formula & symmetry & system & functional & remark & result & measured \\
\hline
ordered Mg0.75Zn0.25O & #65 & (001) plane strained biaxially by -1% & evGW@r²SCAN & - & computed smallest direct gap 7.213 eV & - \\
ordered PbS0.2Se0.8 & #160 & fixed Hg5SSe4 cell & GW (G₀W₀@r²SCAN) & - & computed smallest direct gap 0.629 eV & - \\
ScCsS2 & #164 & - & GGA-PBEsol & - & electron effective mass 0.52 m_e & - \\
stannite ZnCu2GeSe4 & #121 & -1.2% [100] uniaxial strain & PET-MAD-S 1.6 (machine-learned potential) & - & volume 21.8 Å³/atom & unstrained ZnCu2GeSe4 (I-42m): volume 21.73 Å³/atom (diffraction) \\
BaCd2P2 & #139 & - & MN15 & - & computed band gap 1.72 eV & BaCd2P2 (P-3m1): band gap 1.51 eV (extrapolated with Varshni's formula, for 0 K, by photoluminescence) \\
BeMg3N2O & #123 & - & r²SCAN & - & volume 10.2 Å³/atom & - \\
MgZnGeO4 & Imma & - & AK13 & - & electron effective mass 0.36 m_e & - \\
SnInLaCa & #216 & - & BEEF-vdW & - & lowest optical phonon at the zone centre (negative if imaginary) 94.35 cm⁻¹ & - \\
PdScAs & #62 & - & PET-OMat-S (machine-learned potential) & - & volume 17.3 Å³/atom & - \\
AgLi2Y3 & #123 & - & HSE & - & volume 25.3 Å³/atom & - \\
Heusler AlCo2Ta & - & -1.5% [110] uniaxial strain & TPSS & - & density of states within about 0.2 eV of the Fermi level 0.238 states/eV per atom; mean Fermi velocity 4.225 10⁵ m/s; spin polarisation near the Fermi level 98.30 %; largest spin moment on one atom 1.028 μB & unstrained AlCo2Ta (Fm-3m): ordered moment 0.75 μB (for Co) \\
ordered BaSrTiTe3.5Se0.5 & #1 & - & GW (G₀W₀@r²SCAN) & - & computed band gap 2.38 eV & - \\
ordered Hg0.25Zn0.75Te0.5S0.5 & #8 & - & HSE & - & energy of mixing from HgZn3S4 and HgZn3Te4 in the Cm structure 69.37 meV/atom & - \\
AlNb2WC2 & #156 & - & GGA-PBEsol & - & lowest optical phonon at the zone centre (negative if imaginary) 53.27 cm⁻¹ & - \\
Al4N3P & #215 & (001) plane strained biaxially by +1.5% & LDA & - & energy relative to the unstrained cell 3.562 meV/atom; mean in-plane stress, positive in tension 3.165 GPa & - \\
ZnRu3V2 & #123 & -2.4% [001] uniaxial strain & r²SCAN & - & density of states within about 0.2 eV of the Fermi level 0.629 states/eV per atom; energy relative to the unstrained cell 6.616 meV/atom; uniaxial stress, positive in tension -6.720 GPa & - \\
HfSc2MgO6 & #146 & - & MACE-MPA-0 (machine-learned potential) & - & shear modulus (Hill average) 78.30 GPa; Young's modulus (Hill average) 200.8 GPa; elastic constant C11 280.5 GPa; elastic constant C12 124.0 GPa; elastic constant C13 90.09 GPa; elastic constant C33 227.5 GPa & - \\
AlHg2AuS4 & #121 & fixed AgHg2AlS4 cell & HSE & - & computed band gap 0.93 eV & - \\
Sn7C & P-43m & - & r²SCAN & - & density of states within about 0.2 eV of the Fermi level 0.281 states/eV per atom & - \\
AgLiB2Se4 & #82 & fixed LiAgB2S4 cell & HSE & without LO-TO splitting & highest zone-center phonon 727 cm-1 & - \\
Mn2AlB2 MAB phase & Cmmm & +2% biaxial strain in the (001) plane & MACE-MPA-0 (machine-learned potential) & - & energy relative to the unstrained cell 9.211 meV/atom; mean in-plane stress, positive in tension 7.916 GPa & - \\
L10 PtCo & #123 & +2.4% uniaxial deformation along [110], cell otherwise fixed & BEEF-vdW & - & magnetic moment 1.17 μB/atom & unstrained PtCo (P4/mmm): net moment 1.2 μB/atom \\
In5Mg3Ni4 & #215 & - & PET-OMat-S (machine-learned potential) & - & bulk modulus 66 GPa & - \\
ordered K0.5Li0.5BO2 & #82 & - & RPA@r²SCAN & doubtful: the cell and its end members may not have kept one structure & energy of mixing from KBO2 and LiBO2 in the I-42d structure 171.6 meV/atom & - \\
Cu2SrSiS3Se & #1 & (001) plane strained biaxially by +0.8% & r²SCAN & - & longest distance from Se to its first shell of neighbours 2.368 Å; strain normal to the (001) plane -0.672 % & - \\
In2SnSe & I-42d & - & WC & doubtful: it includes the strain energy of another functional's geometry & formation energy -0.17 eV/atom & - \\
Ti2VCN2 & Imm2 & - & GGA-PBEsol & - & computed band gap 0.00 eV & - \\
La3KCs2TeSe5 & #8 & - & HISS+SOC & doubtful: it includes the strain energy of another functional's geometry & energy of mixing from Cs2KLa3Te6 and Cs2KLa3Se6 in the C2/m structure 5.602 meV/atom & - \\
tetragonal GeP & #107 & - & GGA-PBEsol & - & elastic Debye temperature 446.7 K & - \\
ordered Pt3Te1.5Se0.5 & #146 & - & GGA-PBEsol & - & lowest optical phonon at the zone centre (negative if imaginary) 46.76 cm⁻¹ & - \\
Mo4N3 & #139 & - & r²SCAN+SOC & - & density of states within about 0.2 eV of the Fermi level 0.904 states/eV per atom & - \\
ordered IrGa0.5Al0.5 & #123 & - & SG4 & - & elastic Debye temperature 309.0 K & - \\